Computed values

orthorhombic cobalt ditelluride was studied in rev-vdW-DF2, where its enthalpy of formation equals -0.2 eV/atom. In the lab, it shows a formation enthalpy of -19.5 kcal/mol (measured at 603-723 K, corrected to 298 K with estimated heat capacity change, emf cell).
rhombohedral Y2GaAl2N5 (space group R3m) was studied in PET-OMAD-S (machine-learned potential), where its enthalpy of formation equals -1.1 eV/atom.
Within SevenNet-l3i5 (machine-learned potential), rhombohedral LiSr3TaO6 (space group R-3c) is found to have an enthalpy of formation of -2.8 eV/atom.
Within LDA, rhombohedral CaZnF2I2 (space group R-3m) (remark: doubtful: it includes the strain energy of another functional's geometry) is found to have an enthalpy of formation of -1.8 eV/atom.
rhombohedral lanthanum oxyfluoride was studied in PBEsol, where its enthalpy of formation equals -3.9 eV/atom. As measured, it has a formation enthalpy of -4.184 eV/atom (powder, 298 K, oxide melt drop solution calorimetry).
Within PBE, PbSnSSe (space group P4/mmm) is found to have an enthalpy of formation of -0.5 eV/atom.
tetragonal diplatinum silicide (space group I4/mmm) was studied in r²SCAN, where its enthalpy of formation equals -0.8 eV/atom. As measured, it has a formation enthalpy of -190 kJ/mol (298.15 K, calorimetry).
cubic Ti6IrCu (space group Pm-3) was studied in PBE (remark: doubtful: it includes the strain energy of another functional's geometry), where its enthalpy of formation equals -0.3 eV/atom.